First-principles data

trigonal ordered In0.5Ga0.5N in P3m1, (10-10) biaxial strain, ε = +2%; GW (G₀W₀@PBE); calculated band gap 0.47 eV; vs measured: In0.5Ga0.5N (alloy, wurtzite, P63mc): band gap 1.75 eV (film, 295 K, optical absorption)
tetragonal Ag2AlGaSe4 in I-4; DFT (r2SCAN); density 5.279 g/cm3; average distance from each atom to its closest neighbor 2.465 angstrom; a-axis lattice constant 6.005 angstrom; unit-cell edge length c 10.96 angstrom; mean bond length between the Se site and its 4 nearest neighbours 2.533 angstrom
MnCdTe2 in R3m, at 0.5 GPa; DFT (PBEsol) (remark: not the ground state); a-axis lattice constant 4.507 angstrom; unit-cell edge length c 21.76 angstrom; density 5.500 g/cm3; average distance from each atom to its closest neighbor 2.713 angstrom; shortest bond length from Te to its first coordination sphere 2.673 angstrom; distance from tellurium to the furthest atom in its first coordination sphere 2.800 angstrom
Pb2SnTiO6 in Pmm2; SevenNet-l3i5 (machine-learned potential); atomic volume 14.9 A^3/atom
rhombohedral B2NP in R3m; DFT (PBEsol); lowest zone-center optical phonon frequency (negative if imaginary) 289.4 cm-1
wurtzite boron phosphide, under 10 GPa pressure; DFT (LDA); lowest zone-center optical phonon frequency (negative if imaginary) 208.4 cm-1; mean clamped-ion dielectric constant 9.158; vs measured: BP (zinc-blende, F-43m) at ambient pressure: electronic permittivity 8.2
rhombohedral RuCo3Si4 in R3, (0001) biaxial strain, ε = -0.75%; DFT (PBE); net magnetic moment μ 0.12 Bohr magnetons per atom
ZrSi2GeO8 in P-1; DFT (PBEsol); lowest zone-center optical phonon frequency (negative if imaginary) -97.58 cm-1; mean clamped-ion dielectric constant 4.361; directionally averaged long-wavelength refractive index 2.088
spinel tin nitride; DFT (PBE); calculated lowest direct bandgap 0.209 eV; vs measured: band gap 1.55 eV (γ, spinel)
Na2TiO3 in C2/c, +1% uniaxial strain along [001]; r²SCAN0; calculated lowest direct bandgap 6.172 eV
CuGaSeTe in Cc, +1% biaxial strain in the (100) plane; PET-OMAD-S (machine-learned potential); atomic volume 24.4 A^3/atom
Ga3PAsSb in Imm2; GW (G₀W₀@PBE); calculated lowest direct bandgap 1.046 eV
hcp Sc in P63/mmc; DFT (PBE); ρ0λ within the basal plane 14.09 10⁻¹⁶ Ω m²; ρλ product along [001] 5.245 10⁻¹⁶ Ω m²
rhombohedral KBe2BO3F2 in R32, -1.6% uniaxial deformation along [11-20]; DFT (PBEsol) (remark: doubtful); mh* (harmonic average over directions) 2.262 m₀
cubic InTe (indium monotelluride) in Fm-3m, under 1 GPa pressure; WC; calculated band gap 0.00 eV; vs measured: InTe (I4/mcm) at ambient pressure: band gap 0.22 eV (polycrystal, optical absorption)
orthorhombic InOBr (indium oxybromide) in Pmmn; vdW-DF-cx; calculated lowest direct bandgap 2.020 eV
rhombohedral TiTaC2 in R-3m, +1% biaxial (0001) strain at constant perpendicular cell length; DFT (PBEsol); mean density of states in a window of roughly ±0.2 eV centred on EF 0.300 states/eV per atom; avg. Fermi velocity vF 6.643 10⁵ m/s; strain energy 4.576 meV/atom; mean in-plane normal stress in the tension-positive convention 7.025 GPa
rhombohedral Sr2BiTaO6 in R-3; PBE0@PBE; calculated band gap 4.25 eV
anti-ReO3 copper nitride, -3.6% uniaxial deformation along [001]; DFT (r2SCAN); strain energy 16.18 meV/atom; stress along the uniaxial loading direction (positive for tension) -10.85 GPa
trigonal WMoSTe3 in P3m1; rev-vdW-DF2; atomic volume 23.3 A^3/atom
tetragonal Be3MnCoZn3 in P-4m2, applied [110]–[001] shear of +1.5%; DFT (LDA); net magnetic moment μ 0.20 Bohr magnetons per atom
3C-aluminum nitride; DFT (PBE) (remark: doubtful: it includes the strain energy of another functional's geometry); enthalpy of formation -1.35 eV/atom; vs measured: AlN (wurtzite, P63mc): formation enthalpy -318.4 kJ/mol (300 K)
trigonal ordered InP0.25As0.75 in P3m1; DFT (PBE); density 5.166 g/cm3; average distance from each atom to its closest neighbor 2.638 angstrom; a-axis lattice constant 4.322 angstrom; unit-cell edge length c 14.21 angstrom; mean bond length between the In site and its 4 nearest neighbours 2.653 angstrom
rhombohedral PbHgS2 in R3m; PBE+D3(BJ); atomic volume 23.4 A^3/atom